Simulation summary

We ran PBE on NaLaZr<sub>2</sub>O<sub>6</sub> (Fm-3m) and found that its a is 8.285 Å, its D<sub>calc</sub> is 5.144 g cm⁻³ and its average nearest-neighbor distance is 2.243 Å.
We ran PBE+D3(BJ) on TiReS<sub>2</sub>Se<sub>2</sub> (P-6m2) (under biaxial strain of -0.75% in the (0001) plane) and found that its a is 3.284 Å, its c is 11.74 Å, its D<sub>calc</sub> is 6.905 g cm⁻³, its average nearest-neighbor distance is 2.469 Å, its d<sub>min</sub>(Re–first shell) is 2.518 Å and its maximum first-shell bond length around rhenium is 2.518 Å.
When InAlO3 (Cm) (-2% biaxial strain in the (001) plane) is calculated with PBEsol, the a is 11.82 Å, the lattice parameter b is 3.078 Å, the c is 5.973 Å, the D<sub>calc</sub> is 5.830 g cm⁻³, the average nearest-neighbor distance is 1.896 Å and the d<sub>min</sub>(O–first shell) is 1.775 Å.
When double perovskite Ba<sub>2</sub>ZnMoO<sub>6</sub> (under 4 GPa pressure) is calculated with PBE, the a is 8.113 Å, the D<sub>calc</sub> is 6.616 g cm⁻³ and the average nearest-neighbor distance is 2.137 Å. When Ba2ZnMoO6 (Fm-3m) at ambient pressure is measured, a = 8.103 Å.
We ran r2SCAN on Nb<sub>3</sub>Cr<sub>3</sub>C<sub>4</sub> (P4mm) (under 2.5 GPa pressure) and found that its a is 3.107 Å, its c is 12.28 Å, its D<sub>calc</sub> is 6.760 g cm⁻³, its average nearest-neighbor distance is 2.041 Å and its first-shell ⟨d⟩ at the Cr site is 2.097 Å.
We ran PBE on SiSn (P3m1) (under biaxial strain of -1% in the (0001) plane) and found that its a is 4.243 Å, its c is 14.06 Å, its D<sub>calc</sub> is 4.448 g cm⁻³, its average nearest-neighbor distance is 2.544 Å, its d<sub>min</sub>(Sn–first shell) is 2.607 Å and its maximum first-shell bond length around tin is 2.875 Å.
When Cu2OSe (P-6m2) (at 6 GPa) is calculated with PBE, the a is 3.755 Å, the c is 14.82 Å, the D<sub>calc</sub> is 6.112 g cm⁻³ and the average nearest-neighbor distance is 2.022 Å.
We ran PBE on GaBBi<sub>2</sub> (P3m1) (under biaxial strain of +0.8% in the (0001) plane) and found that its a is 4.221 Å, its c is 7.072 Å, its D<sub>calc</sub> is 7.586 g cm⁻³, its average nearest-neighbor distance is 2.515 Å, its d<sub>min</sub>(Ga–first shell) is 2.697 Å and its maximum first-shell bond length around gallium is 2.781 Å.
We ran PBEsol on HfSi2N4 (R3m) and found that its a is 5.746 Å, its c is 14.78 Å, its D<sub>calc</sub> is 6.854 g cm⁻³, its average nearest-neighbor distance is 1.867 Å, its d<sub>min</sub>(Hf–first shell) is 1.982 Å and its maximum first-shell bond length around hafnium is 2.123 Å.
We ran PBE on trigonal Te (P3121) and found that its a is 4.490 Å, its c is 5.949 Å and its D<sub>calc</sub> is 6.121 g cm⁻³. In experiments on it, a = 4.457, c = 5.926 Å (α (γSe type), 298 K) and the density is 6.24 g/cm³ (hexagonal-rhombohedral, 293 K).
We ran PBE+D3(BJ) on TiReS3Se (P3m1) (-3% biaxial strain in the (0001) plane) and found that its a is 3.188 Å, its c is 23.64 Å, its D<sub>calc</sub> is 6.531 g cm⁻³, its average nearest-neighbor distance is 2.409 Å, its d<sub>min</sub>(Ti–first shell) is 2.372 Å and its maximum first-shell bond length around titanium is 2.520 Å.
When Gd<sub>2</sub>Fe<sub>5</sub>B<sub>2</sub>C<sub>2</sub> (C2/m) is calculated with PBE+U, the a is 9.648 Å, the lattice parameter b is 4.944 Å, the c is 6.981 Å and the conventional-cell β is 127.7 deg.
When a free-standing 2D crystal of Fe<sub>2</sub>STe is calculated with PBEsol (remark: doubtful: a missing or small moment may come from starting with too little spin, or none), the a is 3.655 Å, the lattice parameter b is 7.250 Å, the average nearest-neighbor distance is 2.201 Å and the thickness between the outermost atoms is 3.239 Å.
We ran PBEsol on NbP (niobium monophosphide) (I4<sub>1</sub>md) (under biaxial strain of +0.75% in the (001) plane) and found that its a is 3.344 Å, its c is 11.20 Å, its D<sub>calc</sub> is 6.569 g cm⁻³, its average nearest-neighbor distance is 2.521 Å, its d<sub>min</sub>(P–first shell) is 2.521 Å and its maximum first-shell bond length around phosphorus is 2.535 Å. In the lab, unstrained NbP (NbP type, room-temperature phase, I41md) shows a = 3.325, c = 11.38 Å. In the lab, unstrained NbP (tetragonal, I41md) shows a density of 6.5 g/cm³ (298 K).
We ran PBEsol on Ge<sub>3</sub>Si (C2/m) (under biaxial strain of +0.8% in the (100) plane) and found that its a is 7.949 Å, its lattice parameter b is 8.013 Å, its c is 6.933 Å, its D<sub>calc</sub> is 4.546 g cm⁻³, its average nearest-neighbor distance is 2.409 Å and its d<sub>min</sub>(Ge–first shell) is 2.417 Å.
We ran r2SCAN on rock-salt NaF (Fm-3m) (at 3 GPa) and found that its a is 4.503 Å, its D<sub>calc</sub> is 3.054 g cm⁻³, its average nearest-neighbor distance is 2.252 Å, its d<sub>min</sub>(F–first shell) is 2.252 Å, its maximum first-shell bond length around fluorine is 2.252 Å and its relative change in volume ΔV/V<sub>0</sub> is -5.058 %. Experimentally, NaF (cubic, Fm-3m) at ambient pressure has a = 4.62 Å and a density of 2.79 g/cm³ (single crystal, 298 K).
When ZrTiGe<sub>2</sub> (P2/m) is calculated with PBEsol, the a is 3.044 Å, the lattice parameter b is 3.759 Å, the c is 6.116 Å, the D<sub>calc</sub> is 6.910 g cm⁻³, the average nearest-neighbor distance is 2.652 Å and the conventional-cell β is 102.4 deg.
When Fe2RuPd2Ni3 (Pmm2) (+1.5% biaxial strain in the (010) plane) is calculated with PBE, the a is 3.784 Å, the lattice parameter b is 3.745 Å, the c is 7.311 Å, the D<sub>calc</sub> is 9.643 g cm⁻³, the average nearest-neighbor distance is 2.558 Å and the d<sub>min</sub>(Ni–first shell) is 2.503 Å.
We ran PBEsol on MgCd2Hg3Se6 (P3m1) (+3% uniaxial strain along [1-100]) and found that its a is 4.396 Å, its c is 20.86 Å, its D<sub>calc</sub> is 6.451 g cm⁻³, its average nearest-neighbor distance is 2.633 Å, its d<sub>min</sub>(Se–first shell) is 2.584 Å and its maximum first-shell bond length around selenium is 2.672 Å.
We ran PBE on Ti<sub>2</sub>PN (P4/mmm) (under 6 GPa pressure) and found that its a is 3.259 Å, its c is 4.628 Å, its D<sub>calc</sub> is 4.752 g cm⁻³, its average nearest-neighbor distance is 2.305 Å, its d<sub>min</sub>(Ti–first shell) is 2.305 Å and its maximum first-shell bond length around titanium is 2.314 Å.
We ran PBEsol on LiBiZr<sub>2</sub>O<sub>6</sub> (Pmm2) and found that its a is 4.024 Å, its lattice parameter b is 8.181 Å, its c is 4.256 Å, its D<sub>calc</sub> is 5.859 g cm⁻³ and its average nearest-neighbor distance is 2.057 Å.
When CsTaS3 (P63mc) (-2% biaxial strain in the (0001) plane) is calculated with r2SCAN, the a is 7.268 Å, the c is 6.053 Å, the D<sub>calc</sub> is 4.918 g cm⁻³, the average nearest-neighbor distance is 2.577 Å, the d<sub>min</sub>(Cs–first shell) is 3.637 Å and the maximum first-shell bond length around cesium is 3.766 Å.
When Ti<sub>3</sub>HfCN<sub>3</sub> (R3m) (under biaxial strain of -1% in the (0001) plane) is calculated with PBE, the a is 3.055 Å, the c is 30.23 Å, the D<sub>calc</sub> is 7.666 g cm⁻³, the average nearest-neighbor distance is 2.150 Å, the d<sub>min</sub>(C–first shell) is 2.141 Å and the maximum first-shell bond length around carbon is 2.230 Å.
When LiFeAs (lithium iron arsenide) (P4/nmm) (non-spin-polarized) is calculated with PBE, the a is 3.786 Å, the c is 6.108 Å, the D<sub>calc</sub> is 5.224 g cm⁻³ and the average nearest-neighbor distance is 2.459 Å. In the lab, LiFeAs (anti-PbFCl type, P4/nmm) shows a = 3.775, c = 6.353 Å.
When Pt<sub>6</sub>GeSi<sub>2</sub> (P-62m) (under biaxial strain of -1% in the (0001) plane) is calculated with PBE, the a is 6.601 Å, the c is 3.627 Å, the D<sub>calc</sub> is 15.76 g cm⁻³, the average nearest-neighbor distance is 2.454 Å, the d<sub>min</sub>(Si–first shell) is 2.378 Å and the maximum first-shell bond length around silicon is 2.378 Å.
When zinc aluminate spinel (Fd-3m) is calculated with PBE, the a is 8.177 Å, the D<sub>calc</sub> is 4.454 g cm⁻³, the average nearest-neighbor distance is 1.939 Å, the d<sub>min</sub>(O–first shell) is 1.933 Å and the maximum first-shell bond length around oxygen is 1.975 Å. In experiments on it, a = 8.085 Å (diffraction) and the density is 4602 kg/m³, or 4.602 g/cm³ (gahnite, 293 K).
We ran r2SCAN on Pb<sub>2</sub>ZrSnO<sub>6</sub> (Amm2) (under 6 GPa pressure) and found that its a is 8.114 Å, its lattice parameter b is 5.795 Å, its c is 5.836 Å, its D<sub>calc</sub> is 8.717 g cm⁻³, its average nearest-neighbor distance is 2.092 Å and its d<sub>min</sub>(O–first shell) is 2.001 Å.
We ran PBE on Ni4Hg3Sn3 (P2/m) (+0.75% biaxial strain in the (001) plane) and found that its a is 5.418 Å, its lattice parameter b is 4.483 Å, its c is 7.656 Å, its D<sub>calc</sub> is 10.65 g cm⁻³, its average nearest-neighbor distance is 2.672 Å and its d<sub>min</sub>(Ni–first shell) is 2.655 Å.
When Ruddlesden-Popper distrontium titanate (I4/mmm) (under biaxial strain of -1% in the (110) plane) is calculated with PBE, the a is 3.918 Å, the c is 12.55 Å, the D<sub>calc</sub> is 4.949 g cm⁻³, the average nearest-neighbor distance is 2.112 Å, the d<sub>min</sub>(Ti–first shell) is 1.959 Å and the maximum first-shell bond length around titanium is 1.992 Å. When unstrained Sr2TiO4 (I4/mmm) is measured, the density is 4.7 g/cm³. When unstrained Sr2TiO4 (K2MgF4 type, I4/mmm) is measured, a = 3.884, c = 12.6 Å.
When SnGe3O8 (C2/m) (+0.5% uniaxial strain along [001]) is calculated with LDA (remark: doubtful: the cell may not be fully relaxed), the a is 8.867 Å, the lattice parameter b is 5.911 Å, the D<sub>calc</sub> is 6.532 g cm⁻³ and the average transverse strain is -0.174 %.
When Hf2Ti5IrSi8 (Pm) (+3.6% biaxial strain in the (010) plane) is calculated with r2SCAN, the a is 6.693 Å, the lattice parameter b is 3.624 Å, the c is 10.40 Å, the D<sub>calc</sub> is 6.673 g cm⁻³, the average nearest-neighbor distance is 2.514 Å and the d<sub>min</sub>(Si–first shell) is 2.386 Å.
We ran PBEsol on a sheet of BiSb5Se3Te6 and found that its a is 4.174 Å, its lattice parameter b is 21.73 Å, its average nearest-neighbor distance is 2.970 Å, its thickness between the outermost atoms is 7.107 Å, its d<sub>min</sub>(Se–first shell) is 2.985 Å and its maximum first-shell bond length around selenium is 3.042 Å.